| crystal | space group | system | theory | remark | result | experiment |
|---|---|---|---|---|---|---|
| intermetallic Pt2Cu3Al4 | P2/m | neutral boron interstitial defect, supercell size: 36 atoms | LDA | - | average DOS within approximately ±0.4 eV of the Fermi level 0.350 states/eV per atom | - |
| Bi2Te2Se | P21/m | - | LAK | - | calculated band gap 0.7 eV | Bi2Te2Se (kawazulite, rhombohedral tetradymite-type, R-3m): band gap = 0.3 eV (single crystal, 295 K, infrared reflectance with Kramers-Kronig analysis) |
| hafnium titanium carbide HfTi2C | Cmmm | (100) surface, thickness t = 11.4 Å | LDA | - | electron work function 4.2 eV | - |
| tau-manganese aluminum | - | - | WC | - | average DOS within approximately ±0.4 eV of the Fermi level 0.581 states/eV per atom; near-EF spin polarization -42.11 %; maximum spin magnetic moment on a single atom 2.306 μ_B | MnAl (τ, P4/mmm): ordered moment = 1.94 μB (for Mn) |
| GeSi2C2Sn | P1 | neutral C vacancy (site 1 of 3), 24-atom cell, from the pure elements | optB88-vdW | doubtful: it includes the strain energy of another functional's geometry | formation energy E_f -1.1 eV | - |
| intermetallic Ta6Mo5Co(001) | Immm | thickness t = 20.2 Å | HSE06 | - | average DOS within approximately ±0.2 eV of the Fermi level 0.492 states/eV per atom | - |
| Ag2HgGeS2Te2 | Fmm2 | (110) surface, 15.0 Å film | LDA | - | ionization potential (IP) 5.1 eV | - |
| CrCo2Ga Heusler alloy | - | iron-for-chromium substitution, substitution level 1/8 | PBEsol | - | energy of substitution -0.4 eV | - |